* CsInClBr (space group P4mm, no. 99): MACE-MPA-0 (machine-learned potential) (remark: without LO-TO splitting) highest zone-center phonon frequency 111 cm⁻¹
* LaTiNO₂ (space group Pmma, no. 51), at 5 GPa: r²SCAN hole mass (harmonic mean over directions) 0.490 m_e
* LaSO (space group Cmce, no. 64), +0.75% uniaxial strain along [100]: r²SCAN (remark: without LO-TO splitting) highest zone-center phonon frequency 503 cm⁻¹ [lab value: unstrained LaSO (Cmce): highest zone-centre phonon 498 cm⁻¹ (powder, Raman)]
* WC-type NbN (space group P6̄m2, no. 187), +2.25% shear strain between [0001] and [1-100]: PET-MAD-S 1.6 (machine-learned potential) energy relative to the unstrained cell 3.305 meV/atom, shear stress 4.390 GPa